We ran r2SCAN on Heusler TiCo2Al (space group Fm-3m) and found that its volume is 12.2 Å³ per atom.

We ran EAM (force field) on Co1 Cu1 Ni1 (space group #156) and found that its volume is 11.3 Å³ per atom.

When Ga2 In4 La1 Pd1 (space group #123) is calculated with PBEsol, the volume is 22.2 Å³ per atom.

We ran PBEsol on Ag3 Au1 Hg2 O8 (space group #2) ([100] axis strained uniaxially by +1%) and found that its volume is 12.8 Å³ per atom.

Experiment gives ScPO4 (I41/amd) a volume of 10.43 Å³/atom (diffraction). We ran r2SCAN on ScPO4 (space group P6222) and found that its volume is 17.8 Å³ per atom.

Measurements on YTaO4 (P2/c) find a volume of 12.21 Å³/atom (diffraction). We ran r2SCAN on YTaO4 (space group P-4m2) and found that its volume is 11.4 Å³ per atom.

We ran r²SCAN+rVV10 on Ge1 Se6 Sn2 (space group #164) and found that its volume is 25.2 Å³ per atom.

We ran r²SCAN+rVV10 on α-NiMoO$_4$ (space group #12) (+1.6% equibiaxial strain in (001)) and found that its volume is 12.2 Å³ per atom.

We ran vdW-DF3-opt2 on Al5 Co2 Ni1 (space group #107) and found that its volume is 12.5 Å³ per atom.

As measured, unstrained Ti (P63/mmc) has a volume of 17.66 Å³/atom (diffraction). When Ti (space group #191) ([0001] axis strained uniaxially by -0.5%) is calculated with GFN1-xTB (tight binding), the volume is 18.2 Å³ per atom.

We ran SevenNet-l3i5 (machine-learned potential) on hexagonal Co$_3$N (-1% equibiaxial strain in (11$\bar{2}$0)) and found that its volume is 9.8 Å³ per atom.

We ran PET-OMat-S (machine-learned potential) on Cu1 Ge2 Zr1 (space group #129) and found that its volume is 16.7 Å³ per atom.

When Ga3 S1 Se2 (space group #156) is calculated with PET-OMAD-S+D3(BJ) (machine-learned potential), the volume is 21.9 Å³ per atom.

When Nb1 Se7 Te1 W3 (space group #156) is calculated with r²SCAN+D3(BJ), the volume is 21.4 Å³ per atom.

When Br3 Ge1 H4 N1 (space group #146) is calculated with rev-vdW-DF2 (remark: doubtful: it relaxed to a cell whose proportions differ from the given one's by over 8%), the volume is 19.1 Å³ per atom.

In the lab, Nb3Au (Pm-3n) shows a volume of 17.56 Å³/atom (diffraction). We ran LDA on A15 Nb$_3$Au and found that its volume is 17.0 Å³ per atom.